Computed values

At the HISS level, SnCrO₂ (P6₃/mmc, No. 194) (-0.75% biaxial strain in the (11-20) plane) shows a mean atomic volume of 13.0 Å3/atom.

At the EAM (force field) level, Pt2Cu (C2/c) shows a mean atomic volume of 13.6 Å3/atom.

According to Stillinger-Weber (force field), cinnabar-type cadmium telluride (P3₁21, No. 152) has a mean atomic volume of 32.1 Å3/atom. In experiments on CdTe (F-43m), the volume is 34.01 Å³/atom (diffraction).

According to SevenNet-0+D3(BJ) (machine-learned potential), ScSb₂Se₂S₂Br (C2/m, No. 12) (+2% uniaxial strain along [010]) has a mean atomic volume of 23.8 Å3/atom.

At the MACE-MPA-0 (machine-learned potential) level, CeTeH (P6₃/mmc, No. 194) shows a mean atomic volume of 21.3 Å3/atom.

At the PET-MAD-S 1.6 (machine-learned potential) level, Ga2Al5P4As3 (R3m) shows a mean atomic volume of 21.5 Å3/atom.

According to DFT-r2SCAN, Al₃Sc₄N₇ (R3̄m, No. 166) has a mean atomic volume of 10.0 Å3/atom.

According to rigid-ion Morse (force field), ZnMgO₂ (Pmmn, No. 59) has a mean atomic volume of 9.3 Å3/atom.

At the WC level, BiIrZr (F4̄3m, No. 216) shows a mean atomic volume of 22.0 Å3/atom.

At the MS2 level, Sb₂O₂Se (I4/mmm, No. 139) shows a mean atomic volume of 16.5 Å3/atom.

At the optPBE-vdW level, CoRuZrSc (P4mm, No. 99) (+1.2% biaxial strain in the (100) plane) shows a mean atomic volume of 16.8 Å3/atom.

At the DFT (LDA) level, dicalcium silicate (P2₁/m, No. 11) (remark: doubtful) shows a mean atomic volume of 12.4 Å3/atom. Experiment gives Ca2SiO4 (P21/c) a volume of 14.02 Å³/atom (298 K, diffraction).

At the DFT-r2SCAN level, In3P2As (I-4m2) shows a mean atomic volume of 26.6 Å3/atom.

At the OFR2 level, Nb₃TaAsP₃ (Pmm2, No. 25) shows a mean atomic volume of 16.1 Å3/atom.

According to DFT-r2SCAN, SnMgPb₂Se₄ (P2/m, No. 10) (+2.25% uniaxial strain along [010]) has a mean atomic volume of 27.0 Å3/atom.

At the vdW-DF3-opt1 level, Re₄S₄TeSe₃ (R3m, No. 160) shows a mean atomic volume of 19.3 Å3/atom.

At the DFT (LDA) level, GaAs (P42/mnm) (+3.6% biaxial strain in the (001) plane) shows a mean atomic volume of 24.8 Å3/atom. When unstrained GaAs (F-43m) is measured, the volume is 22.59 Å³/atom (diffraction).

According to DFT-PBEsol, cobalt monoboride (Pnma, No. 62) (+3% biaxial strain in the (010) plane) has a mean atomic volume of 7.8 Å3/atom. In the lab, unstrained CoB (Pnma) shows a volume of 7.86 Å³/atom (diffraction).

According to DFT-PBEsol, ZnNiIrBa (R3m, No. 160) has a mean atomic volume of 21.2 Å3/atom.

According to Tersoff (force field), GeSi₂ (Imma, No. 74) (+0.5% uniaxial strain along [010]) has a mean atomic volume of 20.9 Å3/atom.

At the optPBE-vdW level, GaIn₃Te₄I₄ (P1, No. 1) shows a mean atomic volume of 40.7 Å3/atom.

At the PBEsol+D4 level, InKO₂ (R3̄m, No. 166) shows a mean atomic volume of 14.2 Å3/atom.

At the r²SCAN+D4 level, HgSbAs (P3m1, No. 156) shows a mean atomic volume of 26.1 Å3/atom.

At the OFR2 level, Ta₃HfC₄ (Pm3̄m, No. 221) shows a mean atomic volume of 11.3 Å3/atom.